Volume: calculated and measured

### Ag9In4 (P-43m)
| source | value | notes |
|---|---|---|
| DFT (r2SCAN) | 18.81 Å³/atom | calculated |
| expt. | 18.78 Å³/atom | diffraction |

### face-centered cubic Yb
| source | value | notes |
|---|---|---|
| DFT (r2SCAN) | 38.78 Å³/atom | calculated |
| PET-OMat-S (machine-learned potential) | 29.66 Å³/atom | calculated |
| expt. | 41.28 Å³/atom | diffraction |

### La2Br5 (P21/m)
| source | value | notes |
|---|---|---|
| r²SCAN+rVV10 | 32.01 Å³/atom | calculated |
| expt. | 32.13 Å³/atom | diffraction |

### C12H8MnN10 (P-1)
| source | value | notes |
|---|---|---|
| r²SCAN+rVV10 | 11.29 Å³/atom | calculated |
| expt. | 12.55 Å³/atom | 293 K, diffraction |